We ran optB88-vdW on monoclinic VW2Se6 (C2/m) (remark: doubtful: it includes the strain energy of another functional's geometry) and found that its E_f is -0.52 eV per atom.
When Na2Cd2AsP (P-4m2) is calculated with PET-OMAD-S (machine-learned potential), the bulk modulus is 45 GPa.
We ran DFT-HSE06 on triclinic CaGe2O5 and found that its lattice constant a is 5.456 angstrom, its lattice constant b is 5.521 angstrom, its lattice parameter c is 6.902 angstrom, its volumetric mass density is 4.817 g/cm3, its mean distance to the closest neighbouring atom is 1.834 angstrom and its shortest O–neighbor distance in the first coordination shell is 1.745 angstrom. Experiment gives it c = 6.862 Å (powder X-ray diffraction, on the paper's own axes). Experiment gives CaGe2O5 (phase not stated) a density of 4.86 g/cm³.
We ran MACE-MPA-0 (machine-learned potential) on Ti4Ge2SnPb (P2/m) and found that its bulk modulus is 85 GPa.
When orthorhombic Mo3W2Ta3 (Imm2) is calculated with DFT-r2SCAN, the volume per atom is 16.5 Å3/atom.
When trigonal In3PAsSb (P3m1) is calculated with DFT-PBEsol, the C44 is 21.63 GPa, the Poisson's ratio (Hill) is 0.302, the empirically estimated Vickers hardness is 3.614 GPa, the polycrystalline longitudinal sound velocity is 3.955 km/s, the polycrystalline shear wave velocity is 2.105 km/s and the Debye temperature from elastic wave velocities is 227.1 K.
We ran SevenNet-0 (machine-learned potential) on monoclinic Bi4GeSe3 (P2/c) (remark: doubtful: it relaxed to a cell whose proportions differ from the given one's by over 8%; without LO-TO splitting) and found that its ω_max(Γ) is 154 cm^-1.
When cubic AlRhRuTi (F-43m) is calculated with DFT-PBEsol, the electronic density of states near the Fermi level (within about 0.2 eV) is 0.070 states/eV per atom.
When Ba3As2P (P-62m) is calculated with PET-OMat-S+D3(BJ) (machine-learned potential), the C44 is 23.98 GPa, the Poisson's ratio (Hill) is 0.309, the polycrystalline longitudinal sound velocity is 3.467 km/s, the polycrystalline shear wave velocity is 1.822 km/s and the Debye temperature from elastic wave velocities is 186.5 K.
When orthorhombic AgTa (Cmme) is calculated with MACE-MPA-0 (machine-learned potential), the volume per atom is 18.1 Å3/atom.
We ran DFT-PBEsol on WCu5 (Amm2) (-1.5% biaxial strain in the (100) plane) and found that its volume per atom is 12.1 Å3/atom.
When scheelite strontium tungsten oxide (I41/a) (-1.5% strain applied along the [110] axis) is calculated with PET-OMat-S (machine-learned potential), the volume per atom is 15.2 Å3/atom.